Computed values

We ran PET-OMAD-S (machine-learned potential) on chalcopyrite Ga2PAs in I-42d and found that its V/N is 21 Å^3/atom.

We ran PET-OMAD-S (machine-learned potential) on B$_4$PN$_3$ in Cm, #8 and found that its V/N is 7 Å^3/atom.

When Al$_3$P$_2$N in Imm2, #44 is calculated with DFT-LDA, the V/N is 16 Å^3/atom.

When the potassium lithium telluride KLiTe in P4/nmm, #129 (-1% uniaxial strain along [001]) is calculated with GGA-PBEsol, the V/N is 29 Å^3/atom. When unstrained KLiTe (P4/nmm) is measured, the volume is 30.12 Å³/atom (diffraction).

We ran GGA-PBEsol on B2 LuAg and found that its V/N is 22 Å^3/atom.

We ran GGA-PBEsol on zinc-blende AlP (+1% biaxial strain in the (001) plane) and found that its V/N is 21 Å^3/atom.

When CdCSe$_3$ in R-3c, #167 is calculated with GGA-PBEsol, the V/N is 23 Å^3/atom.

We ran MACE-MPA-0 (machine-learned potential) on the aluminum hydride AlH$_3$ in R-3c, #167 (+2% biaxial strain in the (10-10) plane) and found that its V/N is 9 Å^3/atom. Measurements on unstrained AlH3 (Pnnm) find a volume of 9.52 Å³/atom (293 K, diffraction).

We ran GGA-PBE on α-Cr (at 8 GPa) and found that its V/N is 11 Å^3/atom. When Cr (Im-3m) at ambient pressure is measured, the volume is 11.99 Å³/atom (diffraction).

When 3C-Ag (at 10 GPa) is calculated with SCC-DFTB (tight binding), the V/N is 18 Å^3/atom. Measurements on Ag (Fm-3m) at ambient pressure find a volume of 17.05 Å³/atom (293 K, diffraction).

When hexagonal graphite (C) is calculated with DFT-LDA, the V/N is 9 Å^3/atom. As measured, it has a volume of 8.82 Å³/atom (diffraction).

When cubic Laves phase HfZn$_2$ is calculated with r²SCAN, the V/N is 16 Å^3/atom. Experimentally, it has a volume of 16.34 Å³/atom (diffraction).